Crystal & Space group & Case & Method & Volume per atom [Å³ per atom] & experiment \\
\hline
CoPt2Al5 & I4/mmm & - & EAM (force field) & 15.0 & - \\
VIr4Co3 & I4/mmm & - & PET-OMat-S (machine-learned potential) & 12.9 & - \\
Al5BNP3As2 & Pm & - & hybrid DFT (HSE06) & 17.6 & - \\
CaAg2 & Imma & +2% biaxial strain in the (001) plane & CHGNet 0.3.0 (machine-learned potential) & 24.0 & unstrained CaAg2 (Imma): volume 23.05 Å³/atom (diffraction) \\
MnRhAgSn & F-43m & - & DFT (r2SCAN) & 16.6 & - \\
SbSeI & Pnma & +2.25% biaxial strain in the (001) plane & r2SCAN+D3(BJ) & 32.9 & unstrained SbSeI (Pnma): volume 31.15 Å³/atom (diffraction) \\
Rh2NiCuAl6 & Amm2 & - & DFT (r2SCAN) & 13.4 & - \\
BaCeCo2O6 & P4/mmm & at 6 GPa & DFT-PBEsol & 10.5 & - \\
tetragonal spinel ZnV2O4 & - & +1% biaxial strain in the (100) plane & MACE-MPA-0 (machine-learned potential) & 11.4 & unstrained ZnV2O4 (Fd-3m): volume 10.62 Å³/atom (diffraction) \\
FePt2Ni & P4/mmm & -0.75% biaxial strain in the (001) plane & EAM (force field) & 12.7 & - \\
Sn3Si5 & Pmm2 & - & DFT-PBEsol & 24.9 & - \\
Li4Co7O16 & P21 & - & PET-OMat-S (machine-learned potential) & 9.8 & - \\
C14H18Br2N2Pd & P-1 & at 4 GPa & rVV10 & 8.6 & C14H18Br2N2Pd (P-1) at ambient pressure: volume 10.39 Å³/atom (100 K, diffraction) \\
Ag2CdSnSe4 & Ama2 & - & PET-OMat-S (machine-learned potential) & 29.3 & - \\
BaCu2SnGe & I4mm & - & DFT (r2SCAN) & 21.9 & - \\
PdCu2Ag & P4/mmm & - & OFR2 & 13.5 & - \\
Nb5Ir & Cmmm & - & DFT (r2SCAN) & 17.2 & - \\
TaCoNi2 & Amm2 & +3% biaxial strain in the (001) plane & TM & 12.2 & - \\
LiNi5 & R32 & spins alternating (10-10) planes & DFT-PBEsol & 10.3 & - \\
In4SnS4 & Pa-3 & - & DFT-PBEsol & 26.4 & - \\
Ruddlesden-Popper Ba2SnO4 & I4/mmm & +2% uniaxial strain along [110] & hybrid DFT (HSE06) & 16.5 & unstrained Ba2SnO4 (I4/mmm): volume 16.17 Å³/atom (diffraction) \\
ordered EuRhAl4Si0.5Ge1.5 & I4mm & at 8 GPa & DFT-PBEsol & 16.8 & - \\
PdCo4 & C2/m & - & SevenNet-l3i5 (machine-learned potential) & 12.0 & - \\
Hf4MgC2As & P-6m2 & +1.6% uniaxial strain along [0001] & SevenNet-l3i5 (machine-learned potential) & 17.4 & - \\